DFT results

Calculations on NiCo2HfGe2 (P-4m2) with DFT (PBEsol) yield a N(E) within ~0.2 eV of EF of 1.055 states/eV per atom.
With DFT (r2SCAN), we obtain for Zn2Pt3V (P4/mmm) a volume of 14.2 Å^3/atom.
With hybrid DFT (HSE06), we obtain for Ba4Se3 (R-3m) a B0 of 27 GPa.
Calculations on HfRb4S4 (I-42m) with LC-ωPBE yield a theoretical band gap Eg of 8.14 eV.
With HSE12s, we obtain for wurtzite ZnTe (P63mc) (+1% uniaxial strain along [11-20]) a conduction-band effective mass of 0.12 m₀. In experiments on unstrained ZnTe (F-43m), the electron mass is 0.13 m_e.
With DFT (PBEsol), we obtain for Ti4AlN3 (P63/mmc) (+1.8% shear strain between [1-100] and [11-20]) a strain-induced change in total energy of 1.680 meV atom⁻¹ and a shearing stress of 2.797 GPa.
Calculations on Cu2Gd (Imma) (under biaxial strain of +3% in the (001) plane, other dimensions fixed) with DFT (PBEsol) yield a mean nearest-neighbor separation of 2.668 Å, a distance from copper to the closest atom in its first coordination shell of 2.509 Å and a longest Cu–neighbour distance in the first coordination sphere of 3.183 Å.
With DFT (LDA), we obtain for NiRh5 (Cmmm) (keeping the Rh5Pt lattice) a net magnetization of 0.00 μ_B/atom.
Calculations on CrTi3HfC5 (R3m) with DFT (LDA) yield a theoretical band gap Eg of 0.00 eV.
With hybrid DFT (HSE06), we obtain for ZrAl2SrO6 (R32) a volume of 10.2 Å^3/atom.
Calculations on Zn3NiLa2 (Pmm2) with optB88-vdW yield a formation energy of -0.39 eV per atom.
Calculations on famatinite Cu3SbS4 (I-42m) (+0.5% uniaxial strain along [001]) with DFT (r2SCAN) yield a mean transverse normal strain of -0.188 %.
Calculations on beta-aluminium titanate (Cmcm) ((001) plane strained biaxially by -1.2%) with hybrid DFT (HSE06) yield a theoretical direct band gap of 5.038 eV.
With PBEsol+D3(BJ), we obtain for Cu2CdSiS2Se2 (C2) (+1.5% shear strain between [100] and [010]) a theoretical direct band gap of 0.545 eV.
With HSE03, we obtain for Cd3BeS4 (I-42m) a theoretical direct band gap of 2.510 eV and a hole conductivity effective mass (directional harmonic mean) of 0.433 m₀.
Calculations on Co2Te (Cmcm) with PBEsol+DMFT yield a largest local d moment surviving at long times in the paramagnet of 0.607 Bohr magnetons, a max. instantaneous d moment of 1.554 Bohr magnetons and a mass enhancement factor of 1.914.
With DFT (PBEsol), we obtain for Os4Sr2GeP3 (Amm2) (at p = 9 GPa) a theoretical band gap Eg of 0.00 eV.
With hybrid DFT (HSE06), we obtain for AlRu4Nb2Ti (R-3m) ((0001) plane strained biaxially by +2%) a N(E) within ~0.2 eV of EF of 0.231 states/eV per atom, a strain-induced change in total energy of 15.95 meV atom⁻¹ and an average in-plane stress (tensile positive) of 8.568 GPa.
Calculations on AlLaSiO5 (C2/c) with DFT (PBEsol) yield a volume of 11.4 Å^3/atom.
Calculations on BaGa2Te4 (Cccm) with DFT (r2SCAN) (remark: doubtful) yield a hole conductivity effective mass (directional harmonic mean) of 0.609 m₀.
Calculations on PbSnPd6In4 (C2/m) with DFT (PBEsol) yield a theoretical band gap Eg of 0.00 eV.
Calculations on CoFe2 (Cmcm) with DFT (PBEsol) (remark: doubtful) yield a mass density of 9.298 g/cm^3, a mean nearest-neighbor separation of 2.419 Å, an a of 3.429 Å, a unit-cell parameter b of 10.41 Å, a c lattice constant of 3.414 Å and a mean distance between the iron site and the 12 closest atoms of 2.431 Å.
With mBEEF, we obtain for anatase TiO2 (I41/amd) (+3.38% shear strain between [001] and [100]) a conduction-band effective mass of 0.66 m₀. Experiment gives unstrained TiO2 (anatase, I41/amd) an electron mass of 1 m_e (smallest effective mass, slightly oxygen-deficient).
Calculations on C18H8N4O2 (C2/m) (at p = 4 GPa) with MACE-MPA-0+D3(BJ) (machine-learned potential) (remark: without LO-TO splitting) yield a highest optical phonon frequency at Γ of 3280 cm-1.